First-principles data

1. T′-CuPr₂O₄ (space group #139): PET-OMat-S (machine-learned potential) atomic volume 14 A^3/atom [measured: volume = 13.69 Å³/atom (diffraction)]
2. NbTaCN (space group #123), -1.2% isotropic strain within the (001) plane: DFT-PBE atomic volume 11 A^3/atom
3. Ti2AlSn (space group P63/mmc): DFT-PBEsol calculated band-gap energy 0.0 eV
4. CaCl₂ (space group #225), [110]–[001] shear strain: +3.38%: SevenNet-0 (machine-learned potential) total energy per atom referenced to zero strain 0.248 meV per atom, stress in shear 0.094 GPa